DFT results

crystal; space group; theory; volume [Å³ per atom]; measured
Na2LiCa6N3Te3; C2/m, #12; DFT-HSE06; 21.6; -
Sc4Ir2Pt; R-3m, #166; DFT-r2SCAN; 18.9; -
rhodium tribromide; C2/m, #12; rVV10; 26.6; -
ilmenite-type calcium tin oxide; -; DFT-PBEsol; 13.3; volume 13.29 Å³/atom (diffraction)